DFT results

When C6H4IN3 (Fdd2) is calculated with r²SCAN+D3(BJ), the bulk modulus B0 is 12 GPa. We ran r²SCAN on Mo4MnGaSe8 (F-43m) (-3% biaxial strain in the (111) plane, other dimensions held) and found that its electronic density of states near the Fermi level (within about 0.4 eV) is 0.352 states/eV per atom, its spin polarization near the Fermi level is -93.21 % and its largest atomic spin magnetic moment is 2.774 μ_B. When corundum-type Mg4Ta2O9 (P-3c1) ((11-20) biaxial strain, ε∥ = +2%, ε⊥ = 0) is calculated with SevenNet-l3i5 (machine-learned potential), the strain energy per atom is 8.892 meV/atom and the average in-plane stress (σxx + σyy)/2 (tensile > 0) is 6.150 GPa. We ran LDA on 15R-zinc sulfide and found that its electron band mass is 0.17 m0. As measured, ZnS (F-43m) has an electron mass of 0.2 m_e (infrared cyclotron resonance in pulsed fields). When Co3N (P6322) (no spin) is calculated with r²SCAN, the volume is 9 Å^3/atom. We ran LDA on Ta4RhSi (I422) and found that its calculated band gap Eg is 0.0 eV. When Zr2Sn3S4Se6 (P3m1) is calculated with SG4 (remark: doubtful: it includes the strain energy of another functional's geometry), the E_form is -0.8 eV/atom. When Sr12Ag2TlIn (Cmmm) is calculated with MACE-MPA-0 (machine-learned potential), the E_form is -0.2 eV/atom. We ran LDA on elpasolite Cs2KCrF6 and found that its magnetic moment per atom is 0.3 μB/atom. When WNi4Pd2Zn (P-4m2) is calculated with MACE-MPA-0 (machine-learned potential), the E_form is -0.1 eV/atom. When Sc4FeAl3 (P4/mmm) is calculated with revTPSS, the electronic density of states near the Fermi level (within about 0.2 eV) is 0.350 states/eV per atom. When cubic sodium niobate (under an applied pressure of 2 GPa) is calculated with r²SCAN, the volume is 12 Å^3/atom. In experiments on NaNbO3 (Pm-3m) at ambient pressure, the volume is 12.24 Å³/atom (diffraction). When Fe5CoRh2 (P42/mmc) is calculated with MACE-MPA-0 (machine-learned potential), the volume is 13 Å^3/atom. When ordered Al0.5Ga0.5PTe2Se2 (P1) (+1% axial strain along [100] at fixed cross-section) is calculated with r²SCAN, the electron band mass is 0.63 m0. We ran EAM (force field) on Co4Pd (R-3m) and found that its bulk modulus B0 is 178 GPa. We ran HSE06 on Hf4SnSe6Te4 (P3m1) and found that its electronic density of states near the Fermi level (within about 0.4 eV) is 0.084 states/eV per atom. We ran GGA-PBEsol on anatase hafnium oxide (remark: doubtful) and found that its volume is 14 Å^3/atom. Measurements on HfO2 (P21/c) find a volume of 11.53 Å³/atom (diffraction). We ran SCAN0 on hafnium trisulfide (P21/m) (-1.5% [100] uniaxial strain) and found that its calculated Eg^dir is 2.935 eV. When HfS3 (monoclinic ZrSe3-type, P21/m) is measured, the smallest direct gap is 2.3 eV (nanostructure, UV-vis-NIR absorption). We ran LDA on Ba2HfFeO6 (Fm-3m) and found that its electronic density of states near the Fermi level (within about 0.2 eV) is 0.387 states/eV per atom, its spin polarization near the Fermi level is -99.55 % and its largest atomic spin magnetic moment is 1.627 μ_B. We ran HSE06+D3 on sulfur (Cmcm) and found that its volume is 26 Å^3/atom. In experiments on S (Fddd), the volume is 25.32 Å³/atom (diffraction). When MoNi3Ag4 (R3m) is calculated with r²SCAN (remark: doubtful), the volume is 15 Å^3/atom. We ran GGA-PBEsol on SbPS2Se2 (P1) and found that its directionally averaged hole effective mass (harmonic mean) is 1.109 m0, its VRH shear modulus G is 10.30 GPa, its Hill Young's modulus EH is 25.73 GPa, its Poisson's ratio (Voigt–Reuss–Hill average) is 0.249 and its longitudinal wave velocity of the polycrystalline aggregate is 2.751 km s⁻¹. We ran PBEsol+DMFT on LaCuO3 (R-3c) (-0.5% biaxial strain in the (0001) plane) and found that its largest long-lived d-shell local moment in the paramagnetic state is 0.103 μ_B, its largest unscreened (instantaneous) d-shell local moment is 0.941 μ_B and its m*/m_band is 1.319. When ZrIr3B (Pm-3m) is calculated with PET-OMat-S (machine-learned potential), the lowest zone-center optical phonon frequency (negative if imaginary) is 60.27 cm⁻¹. When Zr2CoGe2 (C2/m) (at 10 GPa) is calculated with MACE-MPA-0 (machine-learned potential), the volume is 16 Å^3/atom. When FeCoC (P2/m) (spins 90° spiral) is calculated with r²SCAN, the calculated band gap Eg is 0.0 eV. We ran HLE17 on OsTlBr6 (R-3m) (fixed OsTlCl6 cell) and found that its largest atomic spin magnetic moment is 1.832 μ_B. We ran HSE06 on Ba2WO5 (Pnma) and found that its volume is 15 Å^3/atom. When ScCoC2 (Amm2) is calculated with r²SCAN (remark: without LO-TO splitting), the ω_max(Γ) is 1367 cm⁻¹. When α-Sr2CrO4 (spiral order, spins rotating in 120° steps) is calculated with GGA-PBEsol, the cell length a is 3.742 angstrom, the lattice constant c is 12.54 angstrom, the crystallographic density Dx is 5.507 g/cm3 and the mean NN distance is 2.071 angstrom. Measurements on Sr2CrO4 (I4/mmm) find a = 3.819, c = 12.505 Å (powder XRD). When perovskite KNiF3 (Pm-3m) (-1.5% biaxial strain in the (001) plane) is calculated with r²SCAN, the largest atomic spin magnetic moment is 1.695 μ_B, the strain energy per atom is 4.298 meV/atom and the average in-plane stress (σxx + σyy)/2 (tensile > 0) is -3.250 GPa. As measured, unstrained KNiF3 (perovskite, Pm-3m) has an ordered moment of 2.2 μB (for Ni). When B4NP2As (P3m1) (under an applied pressure of 10 GPa) is calculated with HSE06, the calculated Eg^dir is 0.708 eV.